Computed values

r2SCAN+D3(BJ) run on In2Bi2SSeTe4 in Cm finished: mean atomic volume = 31.0 Å³/atom
hybrid DFT (HSE06) run on tetragonal Ge₂LaMgPt in I4̄m2, Co atom occupying a Pt lattice site (Co_Pt), 1 in 5 finished: substitution energy E_sub = 2.59 eV
DFT (r2SCAN) run on tetragonal AlFe₆Ga in P4/mmm, Ni atom occupying a Fe lattice site (Ni_Fe) (next to 4 Al and 8 Fe), 4.17% Ni finished: N(E) within ~0.4 eV of E_F = 0.464 states/eV per atom, spin polarisation in the vicinity of the Fermi level = -42.69 %, total spin magnetic moment of the cell = 56.2 Bohr magnetons, maximum atom-resolved spin moment = 2.641 Bohr magnetons
WC run on tetragonal AlMgRh₂ in P4/mmm finished: N(E) within ~0.2 eV of E_F = 0.288 states/eV per atom, Fermi velocity averaged over the Fermi surface = 7.266 10⁵ m/s
DFT (LDA) run on tetragonal MgPd₂Zn(110) in P4/mmm, 8.3 Å film (remark: doubtful: it includes the strain energy of another functional's geometry) finished: γ_surf = 1.72 J/m2
N12 run on tetragonal Hf₃In₄(110) in P4/mbm, 14.3 Å film (remark: doubtful: it includes the strain energy of another functional's geometry) finished: γ_surf = 1.12 J/m2
r2SCAN+SOC run on orthorhombic AgAuGa₄La₂ in Amm2 finished: N(E) within ~0.4 eV of E_F = 0.358 states/eV per atom
SevenNet-l3i5 (machine-learned potential) run on tetragonal CuGeSr in P4/nmm, Li atom occupying a Cu lattice site (Li_Cu), 1 in 8 finished: substitution energy E_sub = -0.25 eV
DFT (r2SCAN) run on CsCuS in Cmcm (remark: doubtful) finished: harmonic average of the effective mass of holes over crystal directions = 0.600 m_e
hybrid DFT (HSE06) run on cubic Nb₃Se in Pm3̄n finished: N(E) within ~0.4 eV of E_F = 0.399 states/eV per atom
DFT (r2SCAN) run on tetragonal Fr₄HfTe₄(110) in I4̄2m, 5.5 Å film finished: γ_surf = 0.19 J/m2
SG4 run on hexagonal InN₂Zr₃ in P6₃/mmc, neutral Zr-on-In antisite (Zr_In), 36-atom cell finished: N(E) within ~0.4 eV of E_F = 0.488 states/eV per atom
PET-OMAD-S (machine-learned potential) run on tetragonal Ta₅W₄ in I4/mmm finished: bulk modulus K = 220 GPa
DFT-PBEsol run on orthorhombic AlIn₂Ir₂NiTi₃(010) in Amm2, 12.6 Å film finished: γ_surf = 1.97 J/m2
DFT-PBEsol run on rhombohedral indium oxide(112̄0) in R3̄, 5.5 Å film finished: γ_surf = 1.13 J/m2
DFT (r2SCAN) run on orthorhombic sodium iodate in Pnma finished: mean atomic volume = 14.8 Å³/atom; vs measured: volume 14.94 Å³/atom (diffraction)
r2SCAN+SOC run on monoclinic Ga₅In₂Sb₇ in Cm, Si atom occupying a Sb lattice site (Si_Sb) (site 3 of 7), 1 in 21 (remark: doubtful: it includes the strain energy of another functional's geometry) finished: substitution energy E_sub = 0.84 eV
DFT (r2SCAN) run on rhombohedral Cd₆HgSe₇ in R3m, neutral Li in an interstitial position (Liᵢ), 42-atom cell finished: maximum host-atom displacement = 0.136 Å
hybrid DFT (HSE06) run on MgO2 in Pa-3, (110) surface, 6.8 Å film finished: mean nearest-neighbour (NN) spacing = 1.640 Å, z_max − z_min of the slab's atomic positions = 6.312 Å, shortest interatomic contact = 1.454 Å
hybrid DFT (HSE06) run on tetragonal Cl₂CuFK(100) in I4/mcm, 3.5 Å film finished: work function = 6.24 eV
r2SCAN+D3(BJ) run on Ga8TeSe4S3 in P3m1, neutral Ga-on-Se antisite (site 2 of 4), 48-atom cell (remark: doubtful) finished: total spin magnetic moment of the cell = 0.963 Bohr magnetons
DFT (r2SCAN) run on monoclinic copper diphosphide(001) in P2₁/c, 13.7 Å film finished: γ_surf = 1.36 J/m2
SevenNet-l3i5 (machine-learned potential) run on monoclinic Co₂Ni₂Ru in C2/m finished: formation energy from the elements = 0.05 eV per atom
DFT-PBEsol run on Cr3Si-type AsV₃, Ti atom occupying a vanadium lattice site (Ti_V), 1 in 24 finished: substitution energy E_sub = 0.19 eV
DFT-PBEsol run on tetragonal Fe₂Ni₃Pt₅ in P4/mmm finished: mean atomic volume = 13.1 Å³/atom
r2SCAN+rVV10 run on monoclinic Pt₂Se₇TeTi₂ in Pm, neutral Pt-on-Ti antisite (Pt_Ti) (site 2 of 2), 24-atom cell finished: N(E) within ~0.4 eV of E_F = 0.281 states/eV per atom
EV93 run on BaZnGe3 in I4mm, (100) surface, 7.1 Å film (remark: doubtful) finished: N(E) within ~0.2 eV of E_F = 0.304 states/eV per atom
PBEsol+DMFT run on tetragonal MnPt₆Y in P4/mmm, Zn atom occupying a Pt lattice site (Zn_Pt) (next to 4 Mn and 8 Pt), 1 in 24 finished: maximum dynamically screened moment of a d shell in the paramagnetic state = 4.054 Bohr magnetons, largest instantaneous d-shell moment m_inst = 4.144 Bohr magnetons
HSE12 run on trigonal Cd₃MgS₆Zn₂(101̄0) in P31m, 6.0 Å film finished: E_vac − E_VBM = 7.10 eV
DFT-PBEsol run on tetragonal Pb₃Se₄Sn(100) in I4/mmm, 15.2 Å film finished: E_vac − E_VBM = 4.14 eV
DFT (r2SCAN) run on Fe3Sn in Pm-3m, (111) surface, 4.3 Å film finished: work function = 4.60 eV
hybrid DFT (HSE06) run on orthorhombic GeSiSn₂ in I2₁2₁2₁, Bi atom occupying a Sn lattice site (Bi_Sn) (next to 2 Ge and 2 Sn), 1 in 16 finished: calculated HOMO-LUMO gap = 0.000 eV